NaLaTe₂ (R3̄m) by vdW-DF-C09 → calculated smallest direct gap 2.085 eV
PtAl (P4/mmm), (110) surface, 6.8 Å film by PBE → calculated band gap 0.00 eV; vs measured: bulk PtAl (P213): band gap = 0 eV (a metal, no gap)
In₅GaP₃As₃ (Cm) by revPBE (remark: doubtful: the gap is so narrow that the bands may be inverted) → mean electron effective mass 0.03 m_e
(112̄0)-oriented LaCu₂ surface (P6/mmm), 6.4 Å slab by PBEsol → density of states within about 0.2 eV of the Fermi level 0.903 states/eV per atom
(010)-oriented Ba₂Bi₃ surface (Immm), 7.8 Å slab by revPBE+D3(BJ) (remark: doubtful: it includes the strain energy of another functional's geometry) → surface energy 0.75 J/m2
GaAlNAs (Pmm2) by PBE → lattice constant a 3.546 Å, lattice constant b 3.669 Å, lattice constant c 5.088 Å
Fe₂Co₂₁B₆ (Fm3̄m), Bᵢ⁰ center, supercell of 29 atoms by PBE → density of states within about 0.4 eV of the Fermi level 0.952 states/eV per atom, spin polarisation near the Fermi level -48.83 %, net spin moment of the cell 27.46 μB, largest spin moment on one atom 2.890 μB
(112̄0)-oriented ordered Cd₀.₅Zn₀.₅S₀.₅Se₀.₅ surface (R3m), 8.2 Å slab by PBE → ionization energy 5.86 eV
zirconium, (101̄1) slab, t ≈ 10 Å, outermost Zr atoms replaced with Hf by PBE → calculated band gap 0.00 eV
(110)-oriented half-Heusler TiPtGe surface (F4̄3m), 10.4 Å slab by LDA → surface energy 2.29 J/m2
ordered MgS₀.₅Se₀.₅ (C2/m), V_Se⁰ center, biaxially strained by -2.4% in the (112̄0) plane ({110} in cubic notation), cell of 72 atoms by PBEsol → mean outward shift of the defect site's first shell of neighbours -0.162 Å, largest shift of a host atom 0.190 Å
alpha-Si3N4 (P31c), neutral Si vacancy (site 2 of 2), 28-atom cell by LDA → net spin moment of the cell 3.996 μB, largest spin moment on one atom 0.743 μB
BAlN₂, (112̄0) slab, ~9 Å thick, indexed on the ordered crystal's axes, outermost Al replaced by Sb by optB88-vdW → ionization energy 5.03 eV
HfMoN2 (P-6m2) by PBEsol → elastic Debye temperature 613.1 K
CdI2-type magnesium iodide (P3̄m1), nanosheet, 3 layers thick by PBE+D3(BJ) → mean electron effective mass 0.40 m_e
ordered Sb₂Se₁.₅Te₁.₅ (Pm) by PBE+D3(BJ) (remark: doubtful: the gap is so narrow that the bands may be inverted) → mean electron effective mass 0.30 m_e
Bi2BrICl4, sheet by PBEsol (remark: doubtful) → ionization energy 7.27 eV
(101̄0)-oriented mercury sulfide surface (P6₃mc), 7.2 Å slab by LDA → calculated band gap 0.23 eV; vs measured: bulk HgS (phase not stated): band gap = 2.0 eV (pigment vermilion)
ordered WTaS₁.₅Te₂Se₀.₅ (P3m1) by rVV10 → density of states within about 0.4 eV of the Fermi level 0.503 states/eV per atom, energy of mixing from W2Ta2S3Se5 and W2Ta2S3Te5 in the P3m1 structure 12.09 meV/atom
GaAl₅Sb₅As (Pm) by PBE → calculated band gap 0.53 eV
(110)-oriented MnNiAl₂ surface (P4/mmm), 5.9 Å slab by PBE → density of states within about 0.2 eV of the Fermi level 0.704 states/eV per atom, spin polarisation near the Fermi level -19.52 %, largest spin moment on one atom 2.538 μB
ordered Mg₅Al₀.₅In₁.₅ (Cm) by r2SCAN → calculated band gap 0.00 eV
α-V2O5 (Pmmn), (010) surface, 17.5 Å film by PW91 (remark: doubtful: it includes the strain energy of another functional's geometry) → surface energy 0.58 J/m2
MgCdZn2S4 (R3m), (11-20) surface, 3.9 Å film by PBEsol → calculated band gap 2.78 eV